{"compound": "ZrN", "space_group": "P63/mmc", "method": "r²SCAN", "bare conduction-electron plasma energy Ep [eV]": 5.12, "lowest bare plasma energy over all polarisations [eV]": 3.49, "lowest plasmon frequency [eV]": 14.11, "interband transition threshold [eV]": 2.02, "percentage of solar radiation absorbed by an opaque slab [%]": 53, "visible light transmittance of a 10 nm film [%]": 57, "experiment": "ZrN (Fm-3m): plasma energy 7.66 eV (film, 295 K, Drude-Lorentz fit to published optical spectra)"}
{"compound": "Na3Mn2ZrTe6", "space_group": "C2/m", "method": "r²SCAN+rVV10", "calculated band gap Eg [eV]": 0.00}
{"compound": "CsMg4SbP2", "space_group": "P4/mmm", "method": "r²SCAN+rVV10", "effective hole mass parallel to the ab plane [mₑ]": 1.8, "c-axis hole mass mh,c [mₑ]": 3.2}
{"compound": "Ca2Mg(PO4)2·2H2O", "space_group": "P-1", "method": "r²SCAN", "band gap pressure coefficient [meV/GPa]": 82.0, "calculated hydrostatic deformation potential of the gap (dE_g/dlnV) [eV]": -7.18, "calculated logarithmic volume derivative of the minimum direct bandgap [eV]": -7.07, "bulk modulus [GPa]": 87.5}
{"compound": "Mg5Ga12Al2", "space_group": "C2/m", "method": "r²SCAN", "mean Bader charge on magnesium atoms [e]": 1.52, "mean Bader charge on gallium atoms [e]": -0.78, "mean Bader charge on aluminum atoms [e]": 0.88}
{"compound": "CeYbSi2O7", "space_group": "C2", "method": "r²SCAN+U", "Si–O nearest-neighbor distance [Å]": 1.62, "Yb–O nearest-neighbor distance [Å]": 2.25, "Ce–O nearest-neighbor distance [Å]": 2.32}
{"compound": "Mg3Ir5B2", "space_group": "P4/mbm", "method": "r²SCAN", "calculated E_gap with SO coupling [eV]": 0.00}
{"compound": "V6IrAl", "space_group": "Amm2", "method": "r²SCAN", "ρλ figure of merit along the worst transport axis [×10⁻¹⁶ Ω m²]": 32.8}
{"compound": "LaNi4Sn12", "space_group": "Im-3", "method": "r²SCAN", "mean Bader charge on lanthanum atoms [e]": 1.42, "mean Bader charge on nickel atoms [e]": -0.58, "mean Bader charge on tin atoms [e]": 0.08}
{"compound": "HfCuGaAl", "space_group": "Pmmm", "method": "r²SCAN", "density of states at the Fermi level with spin-orbit coupling [per eV per atom]": 0.30}
{"compound": "Na3Y2TiTe6", "space_group": "C2/m", "method": "r²SCAN+rVV10 shifted to the HSE06 gap", "n(0)": 2.59, "high-frequency relative permittivity": 6.71, "refractive index at 589 nm": 2.79, "zero-frequency electronic birefringence Δn(0)": 0.256, "birefringence at a wavelength of 589 nm": 0.242, "optical absorption edge at 1 μm⁻¹ (direct transitions only) [eV]": 1.89}
{"compound": "Ba8V7O22", "space_group": "C2/m", "method": "r²SCAN+U", "46 component of the elastic stiffness tensor in Voigt notation [GPa]": -2.5}
{"compound": "Sr2Pd3AuSn4", "space_group": "P-4m2", "method": "r²SCAN", "real part ε1 of the complex permittivity for 633 nm light": -9.8, "imaginary part of the dielectric function at 633 nm": 10}
{"compound": "Fe7Si", "space_group": "I4/mmm", "method": "r²SCAN", "remark": "metallic, and in good metals electrons carry most of the heat", "bulk/shear modulus ratio": 2.35, "P-wave velocity VP [km/s]": 5.99, "shear-wave speed cs [km/s]": 3.12, "vm [km/s]": 3.49, "Debye temp. [K]": 460, "minimum lattice thermal conductivity κ_min [W/(m K)]": 1.3}
{"compound": "NaYAt4", "space_group": "P2/m", "method": "r²SCAN+rVV10", "zz component of the Na electric-field-gradient tensor in its principal axis system [×10²¹ V/m²]": 0.25, "(Vxx − Vyy)/Vzz at the Na site": 0.47, "Na quadrupolar coupling magnitude [MHz]": 0.641, "highest Na NQR frequency [MHz]": 0.332, "zz component of the Y electric-field-gradient tensor in its principal axis system [×10²¹ V/m²]": -4.06, "(Vxx − Vyy)/Vzz at the Y site": 0.06}
{"compound": "TiIr", "space_group": "Cmmm", "method": "r²SCAN", "atomic volume [Å^3/atom]": 14.8, "experiment": "TiIr (P4/mmm): volume 15.21 Å³/atom (diffraction)"}